Computed values

Compound, Space group, System, Theory, Remark, Result, observed
(110)-oriented bcc molybdenum surface, -, 8.9 Å thick, optB86b-vdW, -, work function 4.81 eV, work function 4.95 eV ((110) face)
Pt2S6Sn, -, "Br on the S site (next to 1 Pt and 2 Sn) in a sheet, 1 out of 18", HSE03, -, ionization potential 5.79 eV, -
monoclinic ordered Ge0.7Si0.3, Cm, "As on the Ge site (site 1 of 7), 1 out of 21", SevenNet-l3i5 (machine-learned potential), -, substitution energy 0.32 eV, -
(110)-oriented monoclinic Pb7S6Se surface, C2/m, 8.3 Å thick, PET-OMAD-S (machine-learned potential), -, surface energy 0.42 J/m², -
cotunnite-type calcium hydride, -, -, PET-OMat-S+D3(BJ) (machine-learned potential), -, volume 11.3 Å³ per atom, "volume 12.25 Å³/atom (150 K, diffraction)"
OsPtO4, Cmmm, -, MACE-MPA-0 (machine-learned potential), -, energy of formation -0.88 eV per atom, -
orthorhombic NbO8Ta2Ti, Imm2, -, PBEsol, -, volume 11.4 Å³ per atom, -
O3-NaO2Rh, R-3m, +0.75% biaxial strain in the (0001) plane, PBEsol, -, lattice constant a 3.145 Å; lattice constant c 15.13 Å, "unstrained NaO2Rh (R-3m): a = 3.097, c = 15.527 Å (diffraction)"
(010)-oriented orthorhombic ordered Hf0.5Ti0.5Si2 surface, Amm2, 5.4 Å thick, PBEsol, -, density of states within about 0.2 eV of the Fermi level 0.827 states/eV per atom, -
costibite CoSbS, Pmn21, "Bi substituting for Sb, 1 in 8", PBEsol, -, density of states within about 0.4 eV of the Fermi level 0.294 states/eV per atom, -
L10 NiPt, P4/mmm, -, r2SCAN, -, net moment 0.62 μB per atom, "NiPt (disordered, Fm-3m): saturation moment per atom 0.25 μB (disordered, vibrating sample magnetometer)"
(110)-oriented tetragonal ordered Ta0.5Nb0.5Se4 surface, P422, 12.5 Å thick, PBEsol, -, surface energy 0.17 J/m², -
(100)-oriented tetragonal O4TiW surface, I-4m2, 5.8 Å thick, r2SCAN, -, work function 4.06 eV, -
Ge3As4, P31c, -, PBEsol, -, computed gap between filled and empty levels 0.000 eV, -
orthorhombic BiO4SSeY3, Amm2, -, PBEsol, -, static permittivity 48.8, -
ZnCd5S2Se4, R3, -, PBE, doubtful: it includes the strain energy of another functional's geometry, energy of mixing from Cd3SSe2 and Zn3SSe2 in the R3 structure 1.615 meV/atom, -
(010)-oriented monoclinic ordered Sb2Se1.5Te1.5 surface, C2/m, 8.3 Å thick, PBEsol, -, electron affinity 4.09 eV, -
monoclinic ordered PbSn2S1.5Se1.5, Pm, "neutral Pb vacancy (next to 5 S and 1 Se), 24-atom supercell", PBE, doubtful, computed widest gap near the Fermi level 0.307 eV, -
ordered Cd0.5Zn0.5S, -, "(11-20) slab, thickness t ≈ 8 Å (ordered-cell indices), O substitution at the outermost S sites", PBE, -, electron affinity 4.04 eV, -
beta-hafnium nitride iodide, -, "ultrathin sheet, 1L", PBE+D3(BJ), -, cleavage energy 0.36 J/m², -
triclinic ordered Mg0.75Zn0.25S, P-1, -, MACE-MPA-0 (machine-learned potential), -, volume 17.4 Å³ per atom, -
tetragonal Al4Sr, I4/mmm, "neutral Al vacancy (5-fold site), 45-atom host supercell, Al-rich regime", PBEsol, doubtful, defect formation energy 0.86 eV, -
orthorhombic ordered Mg0.25Zn0.75F2, Immm, "neutral Zn vacancy (site 1 of 2), 36-atom supercell", PBEsol, -, net spin moment of the cell 2 μB; largest spin moment on one atom 0.186 μB, -
orthorhombic ordered In0.25Sc0.75N, Pmm2, "Hg on the Sc site (site 3 of 3), 1-in-12 substitution, +2% biaxial epitaxial strain on (001), i.e. {10-10} referred to the hexagonal parent cell", PBEsol, "doubtful: the moment doesn't fit the electron count, so bands are partly filled on this k-mesh", net spin moment of the cell 0.689 μB; largest spin moment on one atom 0.126 μB, -
monoclinic NiPt3Si4, Pm, "Sb on the Si site (next to 2 Ni, 4 Pt and 2 Si), doped with 12.5% antimony", PW91, -, density of states within about 0.4 eV of the Fermi level 0.298 states/eV per atom, -
trigonal AlBiS3, P3m1, "ultrathin sheet, 3-layer", HSEsol, "doubtful: the step to a band edge, which was taken from another method's bands, may not hold here", computed band gap 0.00 eV, -
Mg5Cd, P-62m, -, r2SCAN, -, density of states within about 0.4 eV of the Fermi level 0.309 states/eV per atom; energy of mixing from Cd and Mg in the P63/mmc structure -44.09 meV/atom, -
monoclinic ordered BiSbS0.5Se2.5, Pm, -, PET-OMAD-S+D3(BJ) (machine-learned potential), -, shear modulus (Hill average) 21.47 GPa; Young's modulus (Hill average) 55.56 GPa; highest zone-centre vibration of the computed cell 238.4 cm⁻¹, -
monoclinic ordered GaTe0.25Se0.75, Cm, -, r2SCAN+D3(BJ), -, mean electron mass 0.17 electron masses, -
monoclinic ordered Si0.5Ge0.5, Pm, "neutral antisite Si on the Ge sublattice (site 8 of 8), 32-atom host supercell, Si-rich regime", PBE, doubtful, defect formation energy 0.06 eV, -
(10-10)-oriented trigonal AuNiSn2 surface, P-3m1, 10.8 Å thick, RPBE, doubtful: it includes the strain energy of another functional's geometry, surface energy 0.63 J/m², -
monoclinic ordered MoS0.25Se1.75, Pm, "neutral Se vacancy (site 2 of 7), 24-atom supercell", PBE+D3(BJ), -, mean outward shift of the defect site's first shell of neighbours -0.048 Å; largest shift of a host atom 0.083 Å, -